Crystal  Symmetry  Case  experimental value  Theory  Remark  Result
orthorhombic W3Al  Immm  -  -  PBE  -  cell parameter a 3.209 Å; b lattice parameter 4.452 Å; c lattice constant 8.853 Å; density 15.19 g/cc; average nearest-neighbor distance ⟨d_NN⟩ 2.691 Å; minimum distance from Al to its nearest neighbors 2.744 Å
rhombohedral ZrSi3O8  R3m  -  -  PBE  -  hole eff. mass (directional harmonic avg.) 1.701 m0
B-alpha cesium tin iodide  -  -  -  WC  -  computed E_g (direct) 0.217 eV
trigonal ordered CdS0.5Te0.5  P3m1  +1% isotropic strain within the (0001) plane  -  PBEsol  -  cell parameter a 4.390 Å; c lattice constant 7.080 Å; density 5.404 g/cc; average nearest-neighbor distance ⟨d_NN⟩ 2.604 Å; minimum distance from Te to its nearest neighbors 2.761 Å; longest center-to-vertex distance in the Te coordination polyhedron 2.816 Å
ZrMoS4  P-6m2  -  -  rev-vdW-DF2  -  cell parameter a 3.356 Å; c lattice constant 12.23 Å; density 4.390 g/cc; average nearest-neighbor distance ⟨d_NN⟩ 2.495 Å; minimum distance from Zr to its nearest neighbors 2.534 Å; longest center-to-vertex distance in the Zr coordination polyhedron 2.534 Å
hexagonal BaTiO3 (barium titanate)  P63/mmc  -  BaTiO3 (P4mm): formation enthalpy -1660 kJ/mol (298 K, Barin's thermochemical tables)  SevenNet-l3i5 (machine-learned potential)  -  ΔE_f -3.07 eV per atom
rhombohedral ordered Na0.5Li0.5Ta0.5Nb0.5O3  R3  +1.2% isotropic strain within the (0001) plane  -  GLLB-SC  -  computed E_g (direct) 5.557 eV
rhombohedral MgSnSeTe  R3m  -  -  WC  -  computed band gap 0.15 eV
ZrMn6Ge6  P6/mmm  -  -  PBE  -  magnetization M 0.93 μB/atom
rhombohedral NiO (nickel oxide)  R-3m  -  ordered moment 2 μB (rhombohedral, for Ni, neutron diffraction), Poisson's ratio 0.28 (single crystal, 298 K, Voigt-Reuss-Hill average of measured pseudocubic elastic constants), longitudinal speed of sound 6.58 km/s (trigonal, single crystal, 296 K, Hill average from single-crystal constants, ultrasonic pulse), transverse speed of sound 3.614 km/s (trigonal, single crystal, 300 K, Hill average from single-crystal constants, ultrasonic pulse), Debye temperature 579.2 K (trigonal, single crystal, 296 K, from elastic constants, ultrasonic pulse)  PBEsol  -  elastic stiffness coefficient c44 104.5 GPa; maximum local spin moment 1.263 Bohr magnetons; Poisson's ratio ν_H in the Hill approximation 0.345; isotropic aggregate V_P 6.787 km/s; transverse sound velocity v_t of the polycrystalline aggregate 3.301 km/s; Debye temperature derived from elastic moduli 536.0 K
trigonal AlGa2SbAs2  P3m1  +3% isotropic strain within the (10-10) plane  -  HSE06  doubtful: the step to a band edge, which was taken from another method's bands, may not hold here  computed band gap 0.00 eV
monoclinic MnCl2 (manganese(II) chloride)  C2/m  -3% isotropic strain within the (001) plane  -  r2SCAN  doubtful  effective mass of electrons 1.71 m0
MgGe2HfO5  P3m1  -  -  r²SCAN+rVV10  -  V/N 15.0 Å³/atom
AgCuS  Cmcm  -1.2% biaxial strain in the (010) plane  unstrained AgCuS (room-temperature orthorhombic (beta), Cmc21): band gap 0.9 eV (optical diffuse reflectance)  HSE06  doubtful: the step to a band edge, which was taken from another method's bands, may not hold here  computed E_g (direct) 0.921 eV
monoclinic ordered In0.875Ga0.125As  Pm  -2.25% isotropic strain within the (001) plane  -  r2SCAN  doubtful: the gap is so narrow that the bands may be crossed or inverted  computed E_g (direct) 0.120 eV
tetragonal FePdNiPt  P4/mmm  (001) biaxial strain, ε_∥ = +2.4%, ε_⊥ = 0  -  r2SCAN  -  magnetization M 1.21 μB/atom